Simulation summary

Li6NHBr2 in Fm-3m was studied in hybrid DFT (HSE06), where its computed band gap equals 3.7 eV. K2VO2N in Cmce (start: r²SCAN) was studied in GW (G0W0@r2SCAN), where its computed band gap equals 3.4 eV. Experimentally, LiTaO3 (R3c) has a band gap of 4.8 eV (powder, UV-vis diffuse reflectance). ferroelectric LiTaO3 in R3c was studied in hybrid DFT (HSE06), where its computed band gap equals 5.4 eV. Within hybrid DFT (HSE06), KVMoO6 in Cc is found to have a computed band gap of 3.8 eV. Zr5Ru in P4/mmm was studied in r2SCAN+rVV10, where its computed band gap equals 0.0 eV. Within DD-r2SCANH with spin-orbit coupling, ordered Mg3.5Hg0.5Ta2O9 in P3 is found to have a computed band gap of 5.8 eV. Hg3Ga2S2Br4 in C2/m was studied in hybrid DFT (HSE06), where its computed band gap equals 3.1 eV. LuCrC2 in Pnma was studied in DFT (r2SCAN), where its computed band gap equals 0.0 eV. Within hybrid DFT (HSE06), NaTaN2 in R-3m is found to have a computed band gap of 2.2 eV. Within hybrid DFT (HSE06), CsNbOF4 in P4 is found to have a computed band gap of 6.5 eV. Sr2LaH7 in Immm was studied in hybrid DFT (HSE06), where its computed band gap equals 1.6 eV. Measurements on Fe2GeO4 (Fd-3m) find an optical gap of 2.3 eV (spinel, single crystal, approximate, optical absorption edge). Fe2GeO4 in Fd-3m was studied in r2SCAN+U, where its computed band gap equals 1.7 eV. Mg6Al6As8S15 in P2/m was studied in r2SCAN+rVV10, where its computed band gap equals 1.1 eV. Experiment gives Mg0.5Zn0.5 (oP4 (AuCd type), Pmma) a band gap of 0 eV (a metal, no gap). ordered Mg0.5Zn0.5 in Fd-3m was studied in DFT (r2SCAN), where its computed band gap equals 0.0 eV. ordered NaSn0.5Ge0.5Br3 in R3 was studied in hybrid DFT (HSE06), where its computed band gap equals 3.1 eV. Within hybrid DFT (HSE06), CaBiO2Br in Cmcm is found to have a computed band gap of 4.4 eV. In experiments on Sr2GeSe4 (Ama2), the band gap is 2.0 eV (optical). Sr2GeSe4 in Ama2 was studied in hybrid DFT (HSE06), where its computed band gap equals 2.7 eV. Measurements on Cu2GeS3 (Cc) find a band gap of 1.59 eV (exciton photoluminescence). Within hybrid DFT (HSE06), monoclinic copper germanium sulphide (no spin) is found to have a computed band gap of 1.1 eV. As measured, CdAl2S4 (I-4) has a band gap of 4.2 eV (tetragonal, approximate). thiogallate-type cadmium aluminum sulfide was studied in DFT (r2SCAN), where its computed band gap equals 3.4 eV. KBaP in Pnma was studied in hybrid DFT (HSE06), where its computed band gap equals 1.6 eV. Within hybrid DFT (HSE06), NaVWO6 in Cm is found to have a computed band gap of 4.5 eV. Cs2(CN)(N3) in Pnma was studied in DFT (r2SCAN), where its computed band gap equals 4.8 eV. Measurements on BeTe (F-43m) find a band gap of 2.8 eV (indirect). beryllium telluride in F-43m was studied in hybrid DFT (HSE06), where its computed band gap equals 2.7 eV. CaZnNF in P4/nmm was studied in DFT (r2SCAN), where its computed band gap equals 1.6 eV.